According to OFR2, GeHNa (space group P2<sub>1</sub>/m) has a formation energy from the elements of -0.14 eV/atom.
According to DFT (r2SCAN), BiRhZr (space group F-43m) (+1% biaxial strain parallel to (001)) has an ε(0) of 24.6.
According to DFT-PBEsol, CaCu<sub>4</sub>In (space group F-43m) (uniaxial [001] strain of -0.75%) has a lowest q = 0 optical phonon frequency ν<sub>opt</sub> (minus sign if imaginary) of 106.9 cm⁻¹.
Experimentally, unstrained CeO2 (fluorite, Fm-3m) has a highest zone-centre phonon of 465 cm⁻¹. At the optPBE-vdW level, fluorite cerium(IV) oxide ((111) plane strained biaxially by +1.5%, remaining dimensions unchanged) (remark: without LO-TO splitting) shows a highest-frequency Γ mode without LO–TO splitting of 401 cm⁻¹.
At the hybrid DFT (HSE06) level, Nb4Pt (space group Fmmm) (on the lattice of Nb4Ni) shows a calculated VBM–CBM gap of 0.00 eV.
According to DFT (r2SCAN), HgMg3Se4 (space group P-43m) has a lowest q = 0 optical phonon frequency ν<sub>opt</sub> (minus sign if imaginary) of 41.26 cm⁻¹.
At the DFT (r2SCAN) level, InSbF6 (space group C2/m) (+2.25% shear strain between [100] and [010]) shows a lowest q = 0 optical phonon frequency ν<sub>opt</sub> (minus sign if imaginary) of 49.16 cm⁻¹, an average ε<sub>∞</sub> of 2.594 and a directionally averaged long-wavelength refractive index of 1.611.
At the DFT-PBEsol level, Al<sub>4</sub>Pt (space group I4/mmm) shows an elastic stiffness coefficient c<sub>33</sub> of 230.0 GPa, an elastic stiffness coefficient c<sub>44</sub> of 46.02 GPa, an isotropic Poisson ratio (VRH) of 0.275, a polycrystalline longitudinal elastic wave velocity v<sub>l</sub> of 5.404 km/s, a polycrystalline shear wave velocity of 3.009 km/s and a Θ<sub>D</sub> (elastic) of 400.1 K.
According to DFT-PBEsol, BaSrSc2Se6 (space group Cm) has a formation energy from the elements of -1.61 eV/atom.
At the MACE-MPA-0 (machine-learned potential) level, O<sub>4</sub>SbY (space group I4<sub>1</sub>/amd) (remark: without LO-TO splitting) shows a highest-frequency Γ mode without LO–TO splitting of 768 cm⁻¹.
At the r2SCAN+SOC level, Ca<sub>3</sub>SnTe<sub>4</sub> (space group I-42m) (remark: doubtful: it includes the strain energy of another functional's geometry) shows a formation energy from the elements of -1.21 eV/atom.
At the DFT-PBEsol level, Ca3Zn2Ga (space group P4/mmm) shows a DOS within ~0.2 eV of E<sub>F</sub> of 0.524 states/eV per atom, a G<sub>VRH</sub> of 26.83 GPa, a Young's modulus (Voigt–Reuss–Hill average) of 65.46 GPa, an elastic stiffness coefficient c<sub>11</sub> of 57.80 GPa, an elastic stiffness coefficient c<sub>12</sub> of 31.70 GPa and an elastic stiffness coefficient c<sub>13</sub> of 26.77 GPa.
According to DFT (r2SCAN), IrPSb (space group P2<sub>1</sub>/c) (+1.5% biaxial strain parallel to (001)) (remark: without LO-TO splitting) has a highest-frequency Γ mode without LO–TO splitting of 445 cm⁻¹.
At the DFT-PBEsol level, AgCuPt (space group I4mm) (remark: without LO-TO splitting) shows a highest-frequency Γ mode without LO–TO splitting of 221 cm⁻¹.
According to DFT (r2SCAN), Cl<sub>6</sub>KLiPd (space group P312) (-1.6% biaxial strain parallel to (11-20)) has a lowest q = 0 optical phonon frequency ν<sub>opt</sub> (minus sign if imaginary) of 44.79 cm⁻¹, an average ε<sub>∞</sub> of 3.364 and a directionally averaged long-wavelength refractive index of 1.834.
According to N12, As<sub>2</sub>Li<sub>3</sub>Y (space group C2/m) has a cell volume per atom of 16.7 Å³/atom.